Calculated properties

According to DD-PBE0, CaGeTe2 (Fd-3m) has a calculated bandgap energy of 2.07 eV. According to LDA (VWN), AuAgCu2In (R3m) has a density of states within about 0.2 eV of the Fermi energy of 0.323 states/eV per atom. At the r²SCAN+rVV10 level, Bi2GaSbTe6 (Pm) (constrained to the Bi2InSbTe6 lattice) shows a calculated bandgap energy of 0.22 eV. According to PET-OMat-S (machine-learned potential), α-AgSbS2 (C2/c) ((100) plane strained biaxially by -2.4%) has a volume of 23.9 A^3/atom. As measured, unstrained AgSbS2 (C2/c) has a volume of 23.17 Å³/atom (diffraction). At the PBEsol level, Ta2Cr2AlC3 (P6_3/mmc) ((0001) plane strained biaxially by -0.5%) shows a strain perpendicular to the (0001) plane of 0.356 %. According to HSE06, Ti12CO3N2 (Cmm2) (pressurized to 2.5 GPa) has a calculated bandgap energy of 0.00 eV. At the HSE06 level, ordered Ba0.5Sr0.5Se0.75Te0.25 (Pmmm) ((001) plane strained biaxially by +2%) shows a calculated bandgap energy of 2.71 eV. At the MN15-L level, WC (P4/nmm) ((100) plane strained biaxially by +1.5%) shows a density of states within about 0.2 eV of the Fermi energy of 0.460 states/eV per atom and a mean magnitude of the group velocity on the Fermi surface of 7.483 10⁵ m/s. According to HSE06, LaOs2Cd2C (P4/mmm) has a volume of 17.9 A^3/atom. At the r2SCAN level, In2AlP2As (P3m1) ((0001) plane strained biaxially by +0.8%) shows a hole effective mass (harmonic mean over directions) of 0.209 m_0, an elastic strain energy of 1.442 meV per atom and an average in-plane normal stress (+ tensile, − compressive) of 1.173 GPa. At the PBEsol level, Nb3Ru5Ni4 (Pmmm) shows a ΔE_f of -0.23 eV per atom. According to PET-OMat-S (machine-learned potential), NaAc2OsSe6 (Fm-3m) has a wavenumber of the lowest-lying optical phonon at the Brillouin zone centre (negative if imaginary) of -91.85 1/cm.